Computed values

band alignment (HSE06, as a correction to r2SCAN) predicts that Sc2HfO5(1 1 0) surface (space group #63) (against: GaAs) has a barrier for electrons from GaAs by HSE06 of 3.21 eV, a barrier for holes from GaAs by HSE06 of 2.03 eV and a limiting barrier from GaAs by HSE06 at the most stable face of 2.03 eV.
r2SCAN predicts that the (100) surface of Ca5YGe3 (space group Pnma) has a work function of 2.44 eV.
HSE06 predicts that LiCa2IBr2ClF (space group #2) has a calculated band gap of 5.81 eV.
HSE06 gives bismuth platinate (Bi2Pt2O7) (space group #227) a calculated band gap of 2.09 eV.
r2SCAN predicts that Ba2ZnN2 (space group I4/mmm) has a volume of 22.5 Å³ per atom. In experiments on Ba2ZnN2 (I4/mmm), the volume is 22.51 Å³/atom (diffraction).
HSE06 predicts that NaBa2Sm3Ag2O10 (space group #38) (remark: 4f levels left out) has a calculated band gap of 2.24 eV.
r2SCAN gives Cs10P2Te3 (space group #65) a formation energy of -0.88 eV per atom.
r2SCAN predicts that Sc3B3NH (space group #166) has a volume of 10.1 Å³ per atom.
r2SCAN gives CaCoRuSi2 (space group P4/nmm) (remark: the magnetic order is undecided) a net magnetic moment of 0.00 μB per atom.
r2SCAN gives SmAl4C3N (space group #164) a volume of 12.3 Å³ per atom.
r2SCAN gives H8Si9C4O15F6 (space group #1) a volume of 14.5 Å³ per atom.
r2SCAN gives Sc4Zr3Pt8(2 1 1) surface (space group #221) a surface energy of 1.36 J/m².
r2SCAN+rVV10 gives half-Heusler ZrPtSn(1 1 1) surface (against: TiO2) (remark: from the mean of two faces 1.1 eV apart) a semilocal ionisation energy of 4.17 eV and a semilocal electron affinity of 3.05 eV.
HSE06 predicts that CaTi2O5 (space group #4) has a calculated band gap of 3.16 eV.
r2SCAN+rVV10 predicts that Zn3In2GaAs3Te3(0 1 0) surface (space group #25) has a surface energy of 0.43 J/m².
r2SCAN predicts that Li8TlBi2InO12 (space group #3) has a net magnetic moment of 0.00 μB per atom.
RPBE gives Co7Si18(0001) surface (space group #166) (remark: on (0001), nearest to Si) a barrier to splitting gaseous H2 in RPBE of 0.55 eV and a transition-state energy for splitting H2 in RPBE of 0.55 eV.
r2SCAN gives Cr2SbO6(2 1 0) surface (space group #136) a surface energy of 1.45 J/m².
HSE06 predicts that NaLiCuPO4 (space group #20) has a calculated least direct gap of 4.01 eV, a density of 3.31 g/cm³ and an energy above competing phases of 65 meV/atom.
r2SCAN gives K2(NO2)(NO3) (space group Pmn21) a bulk modulus of 19 GPa.
r2SCAN predicts that Ti2ReNi2Ga (space group #63) has a density of 9.37 g/cm³, an energy above competing phases of 182 meV/atom, a cohesive energy of 5.19 eV/atom and a states at Fermi level of 0.89 per eV per atom.
r2SCAN predicts that ZnAl4(01-12) surface (space group #166) has a surface energy of 0.99 J/m².
RPBE gives PrNi5(0001) surface (space group #191) an adsorption energy of C by RPBE of 1.91 eV, an adsorption energy of O by RPBE of -0.81 eV and an adsorption energy of C less that of O by RPBE of 2.72 eV.
r2SCAN gives La2Rh2In (space group #127) a shear modulus of 26 GPa and a Young's modulus of 71 GPa.
r2SCAN gives Os2Ga5Si(0 0 1) surface (space group #58) a surface energy of 1.22 J/m².
the study of doping limits (r2SCAN+rVV10, against HSE06's band edges) gives K4PdPtAs4 (space group #12) a p-type doping limit above the valence-band top of -0.84 eV and a n-type doping limit below the conduction-band bottom of -0.19 eV.
r2SCAN predicts that ScAl2Ge (space group #139) has a volume of 17.3 Å³ per atom.
r2SCAN gives Ni2GaGe3 (space group #115) a density of 7.46 g/cm³, an energy above competing phases of 33 meV/atom, a cohesive energy of 4.15 eV/atom and a states at Fermi level of 0.31 per eV per atom.
r2SCAN+rVV10 gives MgZnBeTe3 (space group #169) a net magnetic moment of 0.00 μB per atom.
PBEsol gives orthorhombic yttrium molybdate (space group #60) a bulk modulus of 38 GPa.
an optimally tuned hybrid (PBE-based, with a spin-orbit correction) predicts that Ba2Cu2ThS5 (space group #12) has a calculated excess of the least direct gap over the band gap, by the optimally tuned hybrid of 0.09 eV.
r2SCAN predicts that Cu2CdSiS4(1 0 -1) surface (space group #7) has a surface energy of 0.51 J/m².